We ran WC on ordered ZnSe0.5Te0.25S0.25 [Pm] (1/1 SL) and found that its hole eff. mass (directional harmonic avg.) is 0.259 m₀.

We ran r2SCAN+D3(BJ) on a sheet of MgI2 (two layers, turned 180°, I over I) and found that its ionization potential is 6.66 eV.

We ran PBEsol+D3(BJ) on ordered KCl0.5I0.5 [R-3m] and found that its calculated band gap is 3.89 eV.

We ran PBEsol on Cl6 Cs2 Pb1 Sn1 [P4/mmm] (2/2 SL) and found that its mean atomic volume is 34.7 Å3/atom.

We ran MACE-MPA-0 (machine-learned potential) on Lu1 O3 Sc1 [P3m1] and found that its c11 is 268.2 GPa, its c12 is 147.4 GPa, its c13 is 107.9 GPa, its c33 is 189.9 GPa, its c44 is 85.76 GPa and its maximum zone-centre phonon frequency ω_max of the modelled cell is 519.2 cm-1.

When CdI2-type CoTe2 is calculated with PBEsol, the crystallographic density Dx is 8.081 g/cc, the nearest-neighbor distance averaged over all atoms is 2.519 Å, the unit cell dimension a is 3.731 Å, the lattice constant c is 5.356 Å and the mean separation ⟨d⟩ between cobalt and its 6 closest neighbors is 2.519 Å. Experimentally, CoTe2 (P-3m1) has a = 3.784, c = 5.403 Å (CdI2 type). Experimentally, CoTe2 (marcasite, Pnnm) has a density of 8 g/cm³ (from X-ray cell).

We ran PBEsol on MnFe3Pt2Co2 [Amm2] and found that its crystallographic density Dx is 12.27 g/cc, its nearest-neighbor distance averaged over all atoms is 2.520 Å, its unit cell dimension a is 3.733 Å, its b-axis length is 7.355 Å, its lattice constant c is 7.203 Å and its mean separation ⟨d⟩ between cobalt and its 12 closest neighbors is 2.581 Å.

When rock-salt HfN is calculated with PBEsol, the mean atomic volume is 11.4 Å3/atom. Experiment gives it a volume of 11.53 Å³/atom (diffraction).